PBE0 predicts that BaMnAs₂O₈ in No. 12 has a net spin moment of 0.25 Bohr magnetons per atom.
DFT-r2SCAN gives ZrCo₂Ge₃ in No. 139 a lattice parameter a of 3.915 Å, a c of 23.71 Å, a ρ_calc of 7.802 g cm⁻³, a mean distance to the closest neighbouring atom of 2.377 Å, a minimum first-shell distance around Co of 2.246 Å and a distance from Co to its farthest first-shell neighbor of 2.354 Å.
SevenNet-0 (machine-learned potential) gives Nb6NiGa in Pm-3 a ΔH_f of -0.10 eV per atom.
DFT-r2SCAN gives Rh₇Sn₃ in No. 12 (+3% uniaxial strain along [010]) (remark: doubtful) a strain energy per atom of 6.702 meV atom⁻¹.
DFT-r2SCAN gives PbMg₄S₃Se₂ in No. 107 a conduction-band effective mass of 0.36 m_e.
In experiments on unstrained CsIO3 (R3m), the band gap is 4.2 eV (powder). HSE06@PBE predicts that CsIO3 in R3m (-2.4% biaxial strain in the (0001) plane) has a calculated band-gap energy of 3.92 eV.
LAK gives Zr₂TiWSi₄ in No. 6 a calculated band-gap energy of 0.00 eV.
In experiments on MgSe (zincblende, F-43m), the band gap is 4.0 eV. MN15 predicts that wurtzite magnesium selenide in No. 186 has a calculated band-gap energy of 4.71 eV.
SCAN+rVV10 gives RbH₂I in No. 59 (remark: doubtful: it relaxed to a cell whose proportions differ from the given one's by over 8%) a ΔH_f of -0.91 eV per atom.
PET-OMAD-S (machine-learned potential) gives LiAlS₂ (lithium aluminum disulfide) in No. 122 a C44 of 32.55 GPa, a ν_VRH of 0.298, an isotropic aggregate V_P of 5.977 km/s, a transverse wave speed c_T in a polycrystalline solid of 3.208 km/s and a θ_D from elastic constants of 396.0 K.
DFT-PBEsol predicts that Be2GeSiAs4 in I-4 has a calculated band-gap energy of 0.51 eV.
DFT-r2SCAN predicts that HgMg₄Se₂Te₃ in No. 160 has a ΔH_f of -1.00 eV per atom.